First-principles data

compound, space group, system, theory, remark, result, measured
Nb2O5, P2/m, -, r²SCAN+rVV10, -, theoretical band gap 2.12 eV, "band gap = 3.1 eV (monoclinic, powder, diffuse reflectance spectroscopy)"
Si3C2, Imm2, -, rev-vdW-DF2, -, density of states within about 0.2 eV of the Fermi level 0.137 states/eV per atom, -
paraelectric lithium tantalate, -, -, DFT-r2SCAN, doubtful: it includes the strain energy of another functional's geometry, formation energy -2.97 eV per atom, "LiTaO3 (hexagonal, R3c): formation enthalpy = -1419.2 kJ/mol (298 K)"
ordered Ga0.5Al0.5As, P3m1, biaxially strained by +3.6% in the (0001) plane, DFT-PBEsol, -, hole mass (harmonic mean over directions) 0.120 m_e, -
3C-silicon carbide, F-43m, -, DFT-r2SCAN, -, energy relative to the Cm structure -713.1 meV/atom, -
alpha-germanium telluride, -, -, DFT-r2SCAN, -, theoretical band gap 0.59 eV, optical gap = 0.5 eV
VPt2Se4Te2, P-3m1, +2% biaxial strain in the (0001) plane, r²SCAN+rVV10, -, density of states within about 0.2 eV of the Fermi level 0.496 states/eV per atom; spin polarisation near the Fermi level 66.47 %; largest spin moment on one atom 1.895 μB, -
WTaS2Te2, -, sheet, DFT-PBEsol, -, density of states within about 0.2 eV of the Fermi level 0.623 states/eV per atom, -
Zn2GaAl3O8, R-3m, -, DFT-PBEsol, -, formation energy -2.52 eV per atom, -
Si2C (disilicon carbide), P3m1, under 6 GPa pressure, MEAM (force field), doubtful: it relaxed to a cell whose proportions differ from the given one's by over 8%, volume 12.1 Å³ per atom, -
SbTe3, R3m, -, DFT-PBEsol, -, density of states within about 0.2 eV of the Fermi level 0.619 states/eV per atom; mean Fermi velocity 7.851 10⁵ m/s, -
Bi2RuFeO6, Pmm2, biaxially strained by +0.5% in the (100) plane, rev-vdW-DF2, doubtful, "density of states within about 0.2 eV of the Fermi level 0.383 states/eV per atom; spin polarisation near the Fermi level -61.89 %; largest spin moment on one atom 3.510 μB; energy relative to the unstrained cell 0.131 meV/atom; mean in-plane stress, positive in tension 0.548 GPa", -
Cs3Sb2I9 (cesium antimony iodide), P-3m1, +2.4% biaxial (0001) strain at constant perpendicular cell length, DFT-PBE, -, "energy relative to the unstrained cell 2.812 meV/atom; mean in-plane stress, positive in tension 0.365 GPa", -
alpha-zirconium, -, -, CHGNet 0.3.0 (machine-learned potential), -, volume 23.5 Å³ per atom, volume = 23.28 Å³/atom (diffraction)
SnGeSeTe, R3m, "+1.12% shear, axes [0001] and [1-100]", DFT-PBE, -, mean distance to the nearest neighbour 2.865 Å; shortest distance from Te to its first shell of neighbours 2.868 Å; longest distance from Te to its first shell of neighbours 2.881 Å, -
In4TeSeS2, P3m1, -, r²SCAN+D4, -, hole mass (harmonic mean over directions) 0.321 m_e, -